formula & symmetry & system & observed & functional & result \\
\hline
rhombohedral MoRe3S4Te4 & R3m & - & - & PBE & lattice constant a 7.171 Å; lattice constant c 17.91 Å; density 8.079 g/cm³; mean distance to the nearest neighbour 2.508 Å; shortest distance from S to its first shell of neighbours 2.347 Å; longest distance from S to its first shell of neighbours 2.353 Å \\
hexagonal ReSTe & P-6m2 & - & - & rev-vdW-DF2 & lattice constant a 3.349 Å; lattice constant c 13.02 Å; density 9.084 g/cm³; mean distance to the nearest neighbour 2.565 Å \\
NiAs-type TiS & - & +0.8% [0001] uniaxial strain & unstrained TiS (P63/mmc): a = 3.305, c = 6.36 Å; unstrained TiS (hexagonal, P63/mmc): density = 4.46 g/cm³ (theoretical density) & PBEsol & lattice constant a 3.200 Å; lattice constant c 6.467 Å; density 4.630 g/cm³; mean distance to the nearest neighbour 2.455 Å; shortest distance from S to its first shell of neighbours 2.455 Å; longest distance from S to its first shell of neighbours 2.455 Å \\
cubic Fe3O4 & - & external pressure of 6 GPa & Fe3O4 (cubic, Fd-3m) at ambient pressure: density = 5180 kg/m³ (293 K); Fe3O4 (magnetite (spinel), Fd-3m) at ambient pressure: a = 8.397 Å & PBEsol & lattice constant a 8.183 Å; density 5.614 g/cm³; mean distance to the nearest neighbour 1.885 Å; shortest distance from Fe to its first shell of neighbours 1.836 Å; longest distance from Fe to its first shell of neighbours 2.009 Å; change in volume -3.020 % \\
orthorhombic Sb2WO6 & Aea2 & biaxially strained by -1% in the (010) plane & unstrained Sb2WO6 (tungstibite, P21212): density = 6.9 g/cm³ (single crystal) & PBEsol & lattice constant a 5.261 Å; lattice constant b 17.15 Å; lattice constant c 5.365 Å; density 7.182 g/cm³; mean distance to the nearest neighbour 1.938 Å; shortest distance from Sb to its first shell of neighbours 2.039 Å \\
BaSrTi2O6 & Cm & +1.6% biaxial strain in the (010) plane & - & PBEsol & lattice constant a 5.683 Å; lattice constant b 5.542 Å; lattice constant c 8.017 Å; density 5.481 g/cm³; mean distance to the nearest neighbour 2.047 Å; shortest distance from Ba to its first shell of neighbours 2.774 Å \\
VWS2Se2 & - & 2D sheet, uniaxial ΔL/L0 = +1% along the in-plane direction orthogonal to a shortest lattice vector & - & PBEsol & lattice constant a 3.206 Å; lattice constant b 5.638 Å; mean distance to the nearest neighbour 2.393 Å; height between the outermost atoms 3.129 Å; shortest distance from W to its first shell of neighbours 2.377 Å; longest distance from W to its first shell of neighbours 2.519 Å \\
rutile MgF2 & P42/mnm & - & a = 4.621 Å (tetragonal), density = 3.18 g/cm³ (Irtran-1) & PBEsol & lattice constant a 4.639 Å; lattice constant c 3.062 Å; density 3.140 g/cm³; mean distance to the nearest neighbour 1.990 Å; shortest distance from Mg to its first shell of neighbours 1.990 Å; longest distance from Mg to its first shell of neighbours 2.002 Å \\
monoclinic strontium zirconium zinc antimonide (SrZrZn4Sb4) & P2/m & - & - & PBEsol & lattice constant a 6.903 Å; lattice constant b 4.499 Å; lattice constant c 7.781 Å; density 6.374 g/cm³; mean distance to the nearest neighbour 2.735 Å; β of the conventional cell 90.81 ° \\
orthorhombic hafnium zirconium titanium oxide (Hf2ZrTiO8) & Pmm2 & biaxially strained by +1% in the (001) plane & - & PBE & lattice constant a 4.011 Å; lattice constant b 6.431 Å; lattice constant c 9.370 Å; density 4.288 g/cm³; mean distance to the nearest neighbour 1.946 Å; shortest distance from Zr to its first shell of neighbours 1.967 Å \\
tetragonal In2GaP2Sb & I4mm & - & - & PBE & lattice constant a 4.054 Å; lattice constant c 16.70 Å; density 5.845 g/cm³; mean distance to the nearest neighbour 2.653 Å \\
cubic silver copper germanide (AgCu2Ge) & F-43m & external pressure of 6 GPa & - & r2SCAN & lattice constant a 6.021 Å; density 9.362 g/cm³; mean distance to the nearest neighbour 2.607 Å; mean distance from the Ge site to its 8 nearest neighbours 2.607 Å \\
monoclinic intermetallic CrMnPt2Cd2 & Pm & - & - & PBE & lattice constant a 7.810 Å; lattice constant b 4.335 Å; lattice constant c 7.833 Å; density 9.845 g/cm³; mean distance to the nearest neighbour 2.696 Å; β of the conventional cell 113.3 ° \\
monoclinic In2GeSiO7 & Cm & -2% [100] uniaxial strain & - & PBEsol & lattice constant a 6.468 Å; lattice constant b 8.834 Å; lattice constant c 4.871 Å; density 5.388 g/cm³; mean distance to the nearest neighbour 1.765 Å; shortest distance from In to its first shell of neighbours 2.088 Å \\
Mn2Os2O9 & Fdd2 & - & - & PBE+U & lattice constant a 6.982 Å; lattice constant b 28.65 Å; lattice constant c 6.793 Å \\
Mg6N2PSb & P4/mmm & -3.6% uniaxial strain along [110] & - & PBEsol & lattice constant a 4.180 Å; lattice constant c 8.579 Å; density 3.622 g/cm³; mean distance to the nearest neighbour 2.261 Å; shortest distance from Sb to its first shell of neighbours 2.894 Å; longest distance from Sb to its first shell of neighbours 3.065 Å \\
cubic samarium nickel silicide (Sm3Ni4Si4) & I-43m & - & - & PBE & lattice constant a 7.227 Å \\
MgO & P42/mnm & +2% uniaxial strain along [001] & unstrained MgO (Fm-3m): density = 3.5 g/cm³ (pore-free) & PBEsol & lattice constant a 5.455 Å; lattice constant c 3.340 Å; density 2.693 g/cm³; mean distance to the nearest neighbour 1.961 Å; shortest distance from Mg to its first shell of neighbours 1.961 Å; longest distance from Mg to its first shell of neighbours 2.001 Å \\
TaVS5 & I4mm & at 3 GPa & - & PBE & lattice constant a 6.306 Å; lattice constant c 10.64 Å; density 3.080 g/cm³; mean distance to the nearest neighbour 2.202 Å; shortest distance from Ta to its first shell of neighbours 2.229 Å; longest distance from Ta to its first shell of neighbours 2.333 Å \\
orthorhombic intermetallic NiSn & Pnma & -0.75% [001] uniaxial strain & - & PBEsol & lattice constant a 5.912 Å; lattice constant b 3.804 Å; lattice constant c 5.742 Å; density 9.123 g/cm³; mean distance to the nearest neighbour 2.526 Å; shortest distance from Sn to its first shell of neighbours 2.526 Å \\
trigonal TiSi5C6 & P3m1 & - & - & PBE & lattice constant a 3.124 Å; lattice constant c 15.52 Å; density 3.296 g/cm³; mean distance to the nearest neighbour 1.908 Å \\
monoclinic Ga3SeS2 & C2/m & biaxially strained by +1.6% in the (010) plane & - & PBE+D3(BJ) & lattice constant a 19.30 Å; lattice constant b 3.644 Å; lattice constant c 8.197 Å; density 4.200 g/cm³; mean distance to the nearest neighbour 2.377 Å; shortest distance from S to its first shell of neighbours 2.357 Å \\
rhombohedral Ga3Al2PAs4 & R3m & +2% [0001] uniaxial strain & - & PBE & lattice constant a 4.012 Å; lattice constant c 50.29 Å; density 4.219 g/cm³; mean distance to the nearest neighbour 2.461 Å; shortest distance from P to its first shell of neighbours 2.414 Å; longest distance from P to its first shell of neighbours 2.444 Å \\
In2GaAs3 & Imm2 & - & - & PBE & lattice constant a 4.266 Å; lattice constant b 12.81 Å; lattice constant c 6.047 Å; density 5.268 g/cm³; mean distance to the nearest neighbour 2.555 Å; shortest distance from In to its first shell of neighbours 2.661 Å \\
hexagonal molybdenum cobalt nickel phosphide (Mo2CoNiP2) & P-62m & - & - & PBE & lattice constant a 5.808 Å; lattice constant c 7.562 Å; density 8.376 g/cm³; mean distance to the nearest neighbour 2.284 Å; shortest distance from P to its first shell of neighbours 2.191 Å; longest distance from P to its first shell of neighbours 2.431 Å \\
orthorhombic nickel antimonide (NiSb2) & Pnnm & biaxially strained by -1.2% in the (001) plane & NiSb2 (Pnnm): a = 5.182, b = 6.317, c = 3.84 Å (diffraction, on the paper's own axes); unstrained NiSb2 (marcasite, Pnnm): density = 7.984 g/cm³ (298 K) & PBE & lattice constant a 5.158 Å; lattice constant b 6.293 Å; lattice constant c 3.935 Å; density 7.857 g/cm³; mean distance to the nearest neighbour 2.532 Å; shortest distance from Ni to its first shell of neighbours 2.532 Å \\
monoclinic lithium chromium aluminum oxide (LiCr3Al8O17) & Cm & - & - & PBE+U & lattice constant a 9.889 Å; lattice constant b 5.734 Å; lattice constant c 12.08 Å; β of the conventional cell 105.8 ° \\
SbAuS3 & R3c & at 0.5 GPa & - & PBEsol & lattice constant a 6.703 Å; lattice constant c 17.18 Å; density 6.182 g/cm³; mean distance to the nearest neighbour 2.510 Å; mean distance from the Au site to its 6 nearest neighbours 2.493 Å \\
monoclinic magnesium nickel vanadium oxide (Mg3Ni3VO8) & C2/m & - & - & PBE+U & lattice constant a 10.28 Å; lattice constant b 6.012 Å; lattice constant c 5.934 Å; β of the conventional cell 124.4 ° \\
Pb9TiO11 & P4 & -2.25% biaxial strain in the (001) plane & - & PBE+D3(BJ) & lattice constant a 8.874 Å; lattice constant c 4.974 Å; density 8.854 g/cm³; mean distance to the nearest neighbour 2.194 Å; shortest distance from Pb to its first shell of neighbours 2.305 Å; longest distance from Pb to its first shell of neighbours 2.407 Å \\
trigonal ordered Cd0.75Hg0.25Te & P3m1 & - & - & PBEsol & lattice constant a 4.591 Å; lattice constant c 30.10 Å; density 6.336 g/cm³; mean distance to the nearest neighbour 2.814 Å; shortest distance from Te to its first shell of neighbours 2.812 Å; longest distance from Te to its first shell of neighbours 2.825 Å \\
monoclinic lithium copper nickel oxide (Li5Cu2Ni5O12) & C2 & - & - & PBE+U & lattice constant a 5.226 Å; lattice constant b 8.657 Å; lattice constant c 9.657 Å; β of the conventional cell 97.40 ° \\